Calculated properties

Within r2SCAN, AcFe$_{4}$Al$_{8}$ (space group I4/mmm) is found to have a shear modulus μ of 75 GPa and a Young's modulus of 180 GPa.

AlPS$_{4}$ (space group I$\bar{4}$) was studied in r2SCAN, where its shear modulus μ equals 18 GPa and its Young's modulus equals 44 GPa.

ScVO$_{4}$ (space group P2/c) was studied in r2SCAN, where its shear modulus μ equals 44 GPa and its Young's modulus equals 121 GPa.

ScF$_{3}$ (space group P6$_{3}$22) was studied in r2SCAN, where its shear modulus μ equals 31 GPa and its Young's modulus equals 76 GPa.

Within r2SCAN+rVV10, VHBr (space group Pmmn) is found to have a shear modulus μ of 18 GPa and a Young's modulus of 46 GPa.

Within PBEsol, Hf$_{17}$Pd$_{6}$Cu$_{2}$ (space group I4/mmm) is found to have a shear modulus μ of 57 GPa and a Young's modulus of 151 GPa.

Experiment gives Fe2O3 (R-3c) a Young's modulus of 228 GPa (298 K). Experiment gives Fe2O3 (hematite, R-3c) a shear modulus of 95.2 GPa. Within r2SCAN+U+rVV10, Fe$_{2}$O$_{3}$ (space group C2/m) is found to have a shear modulus μ of 60 GPa and a Young's modulus of 160 GPa.

Within r2SCAN, Ti$_{2}$NbCdC$_{2}$ (space group P6$_{3}$/mmc) is found to have a shear modulus μ of 89.1 GPa and a Young's modulus of 224 GPa.

Within r2SCAN, Si$_{2}$O$_{3}$Se (space group Ima2) is found to have a shear modulus μ of 26 GPa and a Young's modulus of 58 GPa.

Within r2SCAN, MgB$_{4}$N$_{4}$ (space group P$\bar{3}$m1) is found to have a shear modulus μ of 286 GPa and a Young's modulus of 652 GPa.

Rb$_{7}$K$_{2}$Pt$_{2}$C$_{4}$I$_{5}$ (space group C2/m) was studied in r2SCAN+rVV10, where its shear modulus μ equals 10 GPa and its Young's modulus equals 25 GPa.

CaFe$_{2}$O$_{4}$ (space group P2$_{1}$) was studied in r2SCAN+U, where its shear modulus μ equals 30 GPa and its Young's modulus equals 72 GPa.

Within r2SCAN, Sc2Se3 (space group Fddd) is found to have a shear modulus μ of 35 GPa and a Young's modulus of 87 GPa.

Fe2TcO5 (space group C2/c) was studied in r2SCAN+U, where its shear modulus μ equals 100 GPa and its Young's modulus equals 261 GPa.

MnFe$_{3}$In$_{4}$O$_{12}$ (space group C2/c) was studied in r2SCAN+U+rVV10, where its shear modulus μ equals 66 GPa and its Young's modulus equals 178 GPa.

Zr$_{5}$BN$_{4}$ (space group I4/m) was studied in r2SCAN, where its shear modulus μ equals 164 GPa and its Young's modulus equals 401 GPa.